Experiment gives TaLuO4 (P2/c) a volume of 11.92 Å³/atom (diffraction). We ran r2SCAN on TaLuO4 in P-4m2 and found that its average volume per atom is 11 Å³ per atom.
When Zn2Mg2STe3 in Pm is calculated with PBEsol, the average volume per atom is 28 Å³ per atom.
When Cd2HfSnO6 in R3 is calculated with SevenNet-0 (machine-learned potential), the average volume per atom is 13 Å³ per atom.
We ran PET-OMat-S (machine-learned potential) on Ga4Al4P3As5 in Pm (-0.8% uniaxial strain along [010]) and found that its average volume per atom is 22 Å³ per atom.